DFT results

crystal	space group	system	method	remark	result	experimental value
wurtz-stannite Ag2CdGeS4	-	-	r2SCAN, harmonic	-	lowest Γ-point optical phonon frequency (r2SCAN, negative if imaginary) 29 cm-1; max. phonon frequency at q = 0 (r2SCAN, without NAC) 385 cm-1; r2SCAN minimum phonon frequency ω_min over cell-doubling modes (< 0 if imaginary) 26 cm-1; r2SCAN imaginary soft-mode frequency (most negative value, 0 if none) 0 cm-1; maximum phonon wavenumber at the r2SCAN level 403 cm-1; average phonon frequency (r2SCAN) 180 cm-1	-
Nb2AuAl3	P63/mmc	-	rev-vdW-DF2	-	volume 16.0 Å³ per atom	-
Cu8Si	I4/mmm	-	DFT (r2SCAN)	-	mass per unit volume 8.60 g/cm^3; energy relative to competing phases 16 meV/atom; E_coh per atom 4.01 eV atom⁻¹; DOS(EF) 0.28 per eV per atom	-
ordered BaHf0.75Ti0.25O3	Amm2	-	hybrid DFT (HSE06)	-	volume 14.2 Å³ per atom	-
OsPS	P2_1/c	-	DFT (r2SCAN)	-	net magnetic moment μ 0.00 μB/atom	-
In3S4	Fd-3m	-	DFT (r2SCAN)	-	volume 24.1 Å³ per atom	volume = 22.02 Å³/atom (diffraction)
SrZnH4	I4_1/a	-	hybrid DFT (HSE06)	-	calculated minimum direct band gap 4.19 eV	-
B11 TiAu	P4/nmm	-	DFT (r2SCAN)	-	volume 16.8 Å³ per atom	TiAu (Pm-3m): volume = 17.23 Å³/atom (diffraction)
cubic BaZrO3	Pm-3m	-	B3LYP	without LO-TO splitting	highest-frequency Γ mode without LO–TO splitting 480 cm-1	highest zone-centre phonon = 516 cm⁻¹ (cubic perovskite, single crystal, infrared reflectivity with Kramers-Kronig analysis)
VBO4	I-4	-	r2SCAN+rVV10	-	net magnetic moment μ 0.00 μB/atom	-
Ti5P3	Pnma	-	DFT (r2SCAN)	-	vF (rms) 1.88 10⁵ m/s; plasma frequency ωp along a 1.66 eV; Drude plasma frequency for E ∥ b 1.98 eV; plasma frequency ωp along c 1.93 eV	-
CuZn3GaS5	P1	(01-1)-oriented surface	DFT (r2SCAN)	-	surface energy 0.42 J/m²	-
ScNbNi2Pb2	R3m	-	strained cells' levels (r2SCAN, without spin-orbit coupling)	-	valence-band deformation potential 2.1 eV	-
Mn6FeRh	P4/mmm	(310)-oriented surface	DFT (r2SCAN)	-	surface energy 2.10 J/m²	-
Dy3CrO6	R-3	-	DFT (r2SCAN)	-	mass per unit volume 7.89 g/cm^3; energy relative to competing phases 33 meV/atom	-
wolframite-type ScTaO4	P2/c	-	hybrid DFT (HSE06)	-	calculated minimum direct band gap 5.83 eV; mass per unit volume 6.91 g/cm^3; energy relative to competing phases -68 meV/atom	-
AgAl3P2Te2	P-4m2	-	G0W0 from r2SCAN (with r2SCAN's spin-orbit coupling added)	-	calculated minimum direct band gap (G0W0+SOC) 1.72 eV; calculated offset of the smallest direct gap above the band gap in G0W0 with SOC 0.12 eV	-
Zn2BeO3	Cmc2_1	-	r2SCANh	-	volume 9.8 Å³ per atom	-
BaGe2O5	Cmce	-	DFT (PBEsol)	-	volume 12.2 Å³ per atom	-
Ca3(BO3)P	P63/mmc	-	DFT (r2SCAN)	-	lattice thermal conductivity along the a axis at room temperature from the Boltzmann transport equation with r2SCAN 3.18 W/mK; κ_lat,b (300 K, BTE, r2SCAN) 3.18 W/mK; r2SCAN BTE lattice thermal conductivity along c at room temperature 3.64 W/mK; cutoff MFP giving half of the total lattice thermal conductivity at room temperature by the BTE with the r2SCAN meta-GGA 14.4 nm; isotropic average of the lattice thermal conductivity tensor at room temperature without isotopic disorder (phonon Boltzmann equation, r2SCAN meta-GGA) 3.39 W/mK; τ_4ph⁻¹/τ_tot⁻¹ for heat-carrying modes (r2SCAN-BTE, T = 300 K) 11.3 %	-
La2CdN	Cmcm	-	DFT (r2SCAN)	-	E_form -0.94 eV atom⁻¹	-
LiBeP	P4/nmm	-	hybrid DFT (HSE06)	-	calculated VBM–CBM gap 1.76 eV	-
Hf6O	R-3	-	DFT (r2SCAN)	-	mass per unit volume 13.32 g/cm^3; energy relative to competing phases -21 meV/atom; DOS(EF) 0.26 per eV per atom	-
As4S10	R3c	-	DFT (r2SCAN)	-	mass per unit volume 2.29 g/cm^3; energy relative to competing phases 232 meV/atom; E_coh per atom 2.82 eV atom⁻¹	-
Ac3SnSe2	P-3m1	(01-12)-oriented surface	r2SCAN+rVV10	-	work function 2.87 eV	-
AgHgTeF	Pmma	-	r2SCAN with the gap of HSE06, with independent particles	-	maximum principal index of refraction at λ = 1550 nm 2.99	-
Ba5Ga6O14	Cmc2_1	(111)-oriented surface	DFT (r2SCAN)	-	surface energy 0.75 J/m²	-
ordered Sc0.25Al0.75N	Amm2	-	DFT (r2SCAN)	-	G-modulus 88 GPa; modulus of elasticity 229 GPa	-
Sc3Ni3Al	Cmcm	-	linear response in r2SCAN	-	electron-phonon mass enhancement parameter λ 0.30	-
Fe5Al2Si	I4/mmm	(112)-oriented surface	DFT (r2SCAN)	-	work function 4.27 eV	-
CuAl2AsSe2	I-4m2	temperature: 300, mass of: Al, mass: 70.0	Boltzmann equation in r2SCAN, with Al's mass set to 70	-	coherence fraction κC/(κP + κC) at room temperature from r2SCAN BTE calculations with one element's mass modified 1.17 %; four-phonon contribution to the total scattering rate of heat-carrying phonons at room temperature with one element's mass modified (BTE, r2SCAN) 15.0 %; mean free path Λ50 at which the normalized cumulative κ_lat reaches 0.5 (r²SCAN BTE, one element's mass modified, T = 300 K) 126.5 nm; lattice thermal conductivity along the a axis at room temperature from the Boltzmann transport equation in r2SCAN with the atomic mass of one element changed 10.20 W/mK; κL along b at room temperature (r2SCAN, phonon BTE, modified mass for one element) 10.20 W/mK; c-axis lattice thermal conductivity at room temperature from the Boltzmann transport equation in r2SCAN with the atomic mass of one element altered 5.79 W/mK	-
Na3Cu2FeO6	C2/m	-	hybrid DFT (HSE06)	-	cutoff MFP giving half of the total lattice thermal conductivity at room temperature by the BTE with the HSE06 hybrid functional 25.7 nm; τ_4ph⁻¹/τ_tot⁻¹ for heat-carrying phonons at room temperature (HSE06, Boltzmann equation) 5.9 %	-